Simulation summary

formula  symmetry  system  functional  remark  result  experiment
Co6 Cu1  C2/m  (001) surface plane, 7.3 Å thick film  MEAM (force field)  -  surface energy 2.12 J/m²  -
Co11 Pb5  Pm-3m  -  DFT (LDA)  -  formation energy 0.55 eV per atom  -
Hf2WTiO8  Immm  -  SevenNet-l3i5 (machine-learned potential)  -  lowest optical phonon at the zone centre (negative if imaginary) -104.2 cm⁻¹  -
Al8 Hf3 Sc1  Cm  Tl incorporated on the Al sublattice (Tl_Al) (site 2 of 4), 1 out of 24  TASK  -  density of states within about 0.4 eV of the Fermi level 0.302 states/eV per atom  -
Al1 Ru3 Sc2  Cmmm  -  optB88-vdW  -  density of states within about 0.2 eV of the Fermi level 0.821 states/eV per atom  -
Al1 Na1 Se2  C2/m  (001) surface plane, 5.6 Å thick film  DFT-r2SCAN  -  surface energy 0.51 J/m²  -
La2Au3AgAl4  C222  In substituting for Al (site 2 of 3), 1 in 12  PET-OMat-S (machine-learned potential)  -  substitution energy 0.57 eV  -
pyrochlore indium germanate  -  Ca incorporated on the In sublattice (Ca_In), 1 out of 8  DFT-r2SCAN  -  lattice constant a 9.766 Å; mean distance from the doped site to its 2 nearest neighbours 2.250 Å; change in volume per atom 0.848 %  -
MoSi2-type Cr2Al  -  Lu incorporated on the Cr sublattice (Lu_Cr), 1 out of 18  r²SCAN+rVV10  -  density of states within about 0.4 eV of the Fermi level 0.724 states/eV per atom  -
Ag9 La1 Zn3  P-1  Cd incorporated on the Ag sublattice (Cd_Ag) (10-fold site), 1 out of 18  PET-MAD-S 1.6 (machine-learned potential)  -  substitution energy -0.07 eV  -
Sc2S3 (scandium(III) sulfide)  P-3m1  2D sheet, thickness of 3 layers  rev-vdW-DF2  -  electron effective mass 0.80 electron masses  -
Pd5 Sn1  C2/m  Pt incorporated on the Pd sublattice (Pt_Pd) (site 3 of 3), 1 out of 30  DFT-r2SCAN  -  lattice constant a 8.678 Å; lattice constant b 4.039 Å; lattice constant c 5.581 Å; mean distance from the doped site to its 12 nearest neighbours 2.811 Å; change in volume per atom 0.077 %  -
La2Rh4CuSn3  P-4m2  neutral Sn interstitial, 30-atom cell, from the pure elements  DFT-r2SCAN  -  formation energy 0.05 eV  -
Br4 Fe1 Tl1  Pnna  -  DFT-r2SCAN  not the ground state  volume 34.5 Å³ per atom  volume = 33.91 Å³/atom (diffraction)
Ir1 Pt1 W2  P4/mmm  (110) surface plane, 5.8 Å thick film  DFT-r2SCAN  -  surface energy 3.38 J/m²  -
CuAu-type copper indium sulfide  -  Ta incorporated on the In sublattice (Ta_In), 1 out of 8  DFT-r2SCAN  -  substitution energy 1.07 eV  -
Au1 Cu5  P-62m  -  WC  doubtful: it includes the strain energy of another functional's geometry  formation energy 0.00 eV per atom  -
Al1 Ga2 Pt2  P-3m1  (11-20) surface plane, 12.7 Å thick film  DFT-r2SCAN  -  density of states within about 0.2 eV of the Fermi level 0.286 states/eV per atom  -
Ba1 Ga2 Pt2  P4/nmm  neutral vacant Ba site (Va_Ba), 30-atom supercell, referenced to the pure elements  r²SCAN+SOC  doubtful: it includes the strain energy of another functional's geometry  formation energy 3.51 eV  -
La3Ir2PtSn3  P-62m  -  HSE12s  -  density of states within about 0.2 eV of the Fermi level 0.407 states/eV per atom  -
B1 Ir6 Sc2  Fm-3m  Nb incorporated on the Sc sublattice (Nb_Sc), 1 out of 8  r²SCAN+SOC  -  density of states within about 0.4 eV of the Fermi level 0.415 states/eV per atom  -
Al1 Cu1 Mo2 Ru4  R-3m  -  SevenNet-l3i5 (machine-learned potential)  -  elastic constant C44 63.28 GPa; Poisson's ratio (Hill average) 0.381; longitudinal speed of sound in a polycrystal 6.193 km/s; transverse speed of sound in a polycrystal 2.712 km/s; elastic Debye temperature 376.2 K  -
C2 Ga1 Sn1 Zr4  P-6m2  -  PET-OMAD-S (machine-learned potential)  -  volume 17.1 Å³ per atom  -
Mg1 Pb2 Se3  P-3m1  neutral vacant Se site (Va_Se) (site 3 of 4), 48-atom supercell, referenced to the pure elements  DFT-r2SCAN  -  formation energy 2.30 eV  -